Computed values

V2Co21B6 (Fm-3m)
functional: r2SCAN meta-GGA
volume: 9.6 Å³ per atom

GdRuGa3 (Pm-3m)
functional: r2SCAN meta-GGA
volume: 17.6 Å³ per atom

AlMgCa (Cmcm, no. 63)
functional: r2SCAN meta-GGA
volume: 24.3 Å³ per atom

NiWP2 (P63/mmc, no. 194)
functional: r2SCAN meta-GGA
volume: 13.4 Å³ per atom

LiB3C (P4/mbm, no. 127)
functional: r2SCAN meta-GGA
volume: 8.8 Å³ per atom

AgBaSmSe3 (Cmcm)
functional: DFT (PBE)
volume: 28.2 Å³ per atom

perovskite VSmO3
functional: DFT (PBE)
volume: 11.7 Å³ per atom
observed: VSmO3 (Pm-3m): volume 11.77 Å³/atom (diffraction)

Ti4Cd2N3 (R-3m, no. 166)
functional: r2SCAN meta-GGA
volume: 12.7 Å³ per atom

TaTeSe (R3m)
functional: optB86b-vdW
volume: 24.3 Å³ per atom

Ti4KC2O3 (R-3m, no. 166)
functional: r2SCAN meta-GGA
volume: 10.9 Å³ per atom

KCr2F6 (I-4m2)
functional: r²SCAN+U+rVV10
volume: 14.1 Å³ per atom

SnNiV6 (Pm-3, no. 200)
functional: r2SCAN meta-GGA
volume: 13.8 Å³ per atom

BePdLi (P4/nmm, no. 129)
functional: r2SCAN meta-GGA
volume: 12.9 Å³ per atom

SnGd3B (Pm-3m, no. 221)
functional: r2SCAN meta-GGA
volume: 25.9 Å³ per atom

CoNi8In7 (Cm)
functional: r2SCAN meta-GGA
volume: 15.9 Å³ per atom

orthorhombic Ca2Si (Pnma, no. 62)
functional: r2SCAN meta-GGA
volume: 27.6 Å³ per atom

In2KRbSe4 (P4/mcc, no. 124)
functional: r²SCAN+rVV10
volume: 28.8 Å³ per atom

ThN2 (C2/c, no. 15)
functional: r2SCAN meta-GGA
volume: 13.6 Å³ per atom

Fe4KAsTe3 (Amm2, no. 38)
functional: r²SCAN+rVV10
volume: 26.7 Å³ per atom

YbLa2O4I (P4/mmm, no. 123)
functional: r2SCAN meta-GGA
volume: 19.6 Å³ per atom

Sr2CoO2Cl2 (I4/mmm)
functional: r²SCAN+U
volume: 17.9 Å³ per atom

OsCrBa2O6 (Fm-3m, no. 225)
functional: DFT (PBE)
volume: 12.8 Å³ per atom

Pd3CaP2 (P-3m1, no. 164)
functional: r2SCAN meta-GGA
volume: 17.1 Å³ per atom

Pt17Gd2 (P-6m2, no. 187)
functional: DFT (PBE)
volume: 18.0 Å³ per atom

Cs2SiP2 (Ibam, no. 72)
functional: r²SCAN+rVV10
volume: 32.3 Å³ per atom
observed: volume 32.66 Å³/atom (diffraction)

Pb5CuCa2Li (P4/mmm, no. 123)
functional: DFT (PBE)
volume: 28.8 Å³ per atom

NpPS (P21/m, no. 11)
functional: r2SCAN meta-GGA
volume: 20.7 Å³ per atom

Ba3Ho4O9 (R3)
functional: DFT (PBEsol)
volume: 16.5 Å³ per atom
observed: volume 16.86 Å³/atom (diffraction)

FeLa2AgO6 (P21/c, no. 14)
functional: DFT (PBE)
volume: 13.3 Å³ per atom

HgZrGeTe (P4/nmm, no. 129)
functional: r2SCAN meta-GGA
volume: 25.5 Å³ per atom

InNaS2 (P2, no. 3)
functional: r²SCAN+rVV10
volume: 20.5 Å³ per atom
observed: InNaS2 (R-3m): volume 20.76 Å³/atom (diffraction)

BaAg2GeS4 (I222)
functional: r2SCAN meta-GGA
volume: 23.9 Å³ per atom
observed: BaAg2GeS4 (I-42m): volume 23.36 Å³/atom (diffraction)